Crystal	Space group	Case	Method	Remark	Result	observed
β-Ta2N	-	vanadium dopant on a Ta site, site fraction 1/18	DFT (r2SCAN)	-	substitution energy 0.2 eV	-
SnPtMg	P-62m	-	DFT (LDA)	doubtful: it includes the strain energy of another functional's geometry	formation energy -0.6 eV per atom	-
Zn7S4Se3	R3m	P_S defect (site 1 of 4), P doping level: 25%	DFT (r2SCAN)	-	lattice constant a 3.867 Å; lattice constant c 67.88 Å; mean distance from the doped site to its 4 nearest neighbours 2.376 Å; change in volume per atom 0.155 %	-
SnNiZr4	P4/mcc	-	DFT (r2SCAN)	-	density of states within about 0.4 eV of the Fermi level 1.105 states/eV per atom	-
Ni3Rh4Ge	I4/mmm	-	DFT (r2SCAN)	doubtful; without LO-TO splitting	highest zone-center phonon 247 cm⁻¹	-
SnNbTi2	P42/mmc	As_Sn defect, site fraction 1/8	OFR2	doubtful: it includes the strain energy of another functional's geometry	substitution energy -0.8 eV	-
AuPdPt2Mg4	R-3m	Ag_Pt defect, site fraction 1/8	hybrid DFT (HSE06)	-	substitution energy 1.5 eV	-
sodalite-type Al6Ca4O13	-	C_Al defect, site fraction 1/12	WC	doubtful: it includes the strain energy of another functional's geometry	substitution energy 6.8 eV	-
Co4Mn	I4/m	(110) surface plane, 11.6-Å-thick slab	PBEsol+DMFT	-	largest lasting moment of a d shell in the paramagnet 3.463 μB; largest instantaneous moment of a d shell 3.644 μB	-
Au2CsP	Cmcm	(010) surface plane, 14.4-Å-thick slab	HSE12	-	calculated band gap 1.9 eV	-
ZnAg11Ca	P-1	neutral Zn_Ag defect (next to 12 Ag, 1 Ca and 1 Zn), 26-site supercell	DFT (r2SCAN)	-	mean outward shift of the defect site's first shell of neighbours -0.009 Å; largest shift of a host atom 0.151 Å	-
1T-PdSe2	P-3m1	-	PET-OMat-S (machine-learned potential)	-	volume 21 Å³ per atom	PdSe2 (Pbca): volume 21.20 Å³/atom (diffraction)
AlGa2Sb3	Cmc21	(100) surface plane, 6.5-Å-thick slab	DFT (r2SCAN)	-	calculated smallest direct gap 1.237 eV	-
Mg5SrP4	P-3m1	(11-20) surface plane, 6.3-Å-thick slab	hybrid DFT (HSE06)	-	surface energy 0.9 J/m²	-
ReMo2NbS8	Imm2	neutral S_i defect, 24-atom cell, μi = μi(pure element)	DFT (r2SCAN)	doubtful: it includes the strain energy of another functional's geometry	formation energy 2.8 eV	-
Ga2In3P4Sb	Cm	(010) surface plane, 6.2-Å-thick slab	HISS	-	calculated smallest direct gap 1.444 eV	-